Task: estimate the DFT (PBEsol) result for rhombohedral GeSi5N8 in R-3m (-3% biaxial strain in the (0001) plane).
Answer: energy relative to the unstrained cell 40.12 meV/atom and mean in-plane stress, positive in tension -26.15 GPa

Q: What does DFT (PBE) give for orthorhombic NbTaO5 in Pmc21 (+0.75% uniaxial strain along [010])?
A: The lattice constant a is 3.606 Å, the lattice constant b is 5.800 Å, the lattice constant c is 12.00 Å, the density is 4.681 g/cm³, the mean distance to the nearest neighbour is 1.864 Å and the shortest distance from Ta to its first shell of neighbours is 1.820 Å.

Task: estimate the DFT (PBE) result for SbNi2AlO6 in R3 (+2% biaxial strain in the (0001) plane, other dimensions held).
Answer: net magnetic moment 0.00 μB/atom

Q: What does DFT-LDA give for a nanosheet of Zr2Hf2S3Se5 (remark: doubtful)?
A: The electron affinity is 5.50 eV.

Task: estimate the MACE-MPA-0 (machine-learned potential) result for cubic AsCu3 in Pm-3m.
Answer: formation energy 0.04 eV/atom
Measurements on AsCu3 (phase not stated) find a formation enthalpy of -2.8 kcal/mol (298 K).

Q: What does DFT (PBE) give for wurtzite cadmium telluride (-1.5% uniaxial strain along [0001])?
A: The theoretical smallest direct gap is 0.642 eV.
As measured, CdTe (P63mc) has a band gap of 1.47 eV (film, UV-Vis absorption).

Task: estimate the r2SCAN+rVV10 result for trigonal MnCl3 (manganese trichloride) in P3212 (remark: not the ground state).
Answer: net magnetic moment 1.00 μB/atom

Q: What does r2SCAN meta-GGA give for hexagonal AlCuAg2 in P-6m2 (at 4 GPa)?
A: The lattice constant a is 2.816 Å, the lattice constant c is 17.33 Å, the density is 8.545 g/cm³, the mean distance to the nearest neighbour is 2.641 Å and the mean distance from the Al site to its 12 nearest neighbours is 2.720 Å.

Task: estimate the MACE-MPA-0 (machine-learned potential) result for orthorhombic FeCoB in Ima2 (+0.8% biaxial strain in the (001) plane).
Answer: energy relative to the unstrained cell 1.671 meV/atom and mean in-plane stress, positive in tension 3.760 GPa

Q: What does PET-OMat-S (machine-learned potential) give for orthorhombic Co4Ru2MoW in Amm2 (+2% biaxial strain in the (001) plane)?
A: The energy relative to the unstrained cell is 15.20 meV/atom and the mean in-plane stress, positive in tension is 9.328 GPa.

Task: estimate the DFT (PBE) result for orthorhombic PtIrNbW in Pmm2.
Answer: volume 15.8 Å³/atom

Q: What does r2SCAN+rVV10 give for 2H-WSSe (+1.5% shear strain between [1-100] and [11-20])?
A: The theoretical band gap is 1.05 eV.
In experiments on WSSe (P3m1), the optical gap is 1.84 eV (film, 1 layer, photoluminescence band centre).

Task: estimate the LAK result for Ba2TiSnO6 in P4/mmm.
Answer: theoretical band gap 2.82 eV

Q: What does CHGNet 0.3.0 (machine-learned potential) give for tetragonal CoCaCO2 in P4/mmm (remark: without LO-TO splitting)?
A: The highest zone-center phonon frequency is 282 cm-1.

Task: estimate the r2SCAN meta-GGA result for rhombohedral V2Ti3CN4 in R-3m.
Answer: theoretical band gap 0.00 eV

Task: estimate the DFT (PBEsol) result for M'-YTaO4 in P2/c (-1.5% biaxial strain in the (100) plane).
Answer: mean electron effective mass 1.61 m_e